1. Ti$_2$Ga (P6$_3$/mmc), 5 GPa: PET-OMat-S (machine-learned potential) lowest ω$_{opt}$(Γ) (< 0 if imaginary) 88.52 cm^-1
2. GaAlP2 (P3m1), at 2 GPa: PBEsol lowest ω$_{opt}$(Γ) (< 0 if imaginary) 83.18 cm^-1, average high-frequency dielectric constant 9.400
3. cubic Laves phase NaAu$_2$: r2SCAN lowest ω$_{opt}$(Γ) (< 0 if imaginary) 54.33 cm^-1
4. InAlSb$_2$ (P-4m2), 2 GPa: PBE lowest ω$_{opt}$(Γ) (< 0 if imaginary) 55.77 cm^-1
5. CuBiO$_2$ (P4mm): PBE lowest ω$_{opt}$(Γ) (< 0 if imaginary) 108.4 cm^-1
6. willemite-II Si$_3$N$_4$: PBEsol lowest ω$_{opt}$(Γ) (< 0 if imaginary) 273.0 cm^-1, average high-frequency dielectric constant 4.732; vs expt.: Si3N4 (P63/m): electronic permittivity = 4
7. CoV2 (Fm-3m): PBE lowest ω$_{opt}$(Γ) (< 0 if imaginary) 217.6 cm^-1
8. WTe$_2$, isolated sheet, -0.8% in-plane uniaxial strain perpendicular to the shortest lattice vector: PBEsol lowest ω$_{opt}$(Γ) (< 0 if imaginary) 122.1 cm^-1
9. InAs, +4.5% shear, axes [001] and [110]: PBE+D3(BJ) lowest ω$_{opt}$(Γ) (< 0 if imaginary) 207.9 cm^-1
10. Ag3Zn (Pm-3m), on the lattice of Pt3Zn: PET-OMat-S (machine-learned potential) lowest ω$_{opt}$(Γ) (< 0 if imaginary) 129.1 cm^-1
11. Ca$_3$SbVO$_7$ (I4mm): PET-OMat-S (machine-learned potential) lowest ω$_{opt}$(Γ) (< 0 if imaginary) -63.43 cm^-1
12. MgHf$_2$Ti (Pmm2): SevenNet-0 (machine-learned potential) lowest ω$_{opt}$(Γ) (< 0 if imaginary) 27.59 cm^-1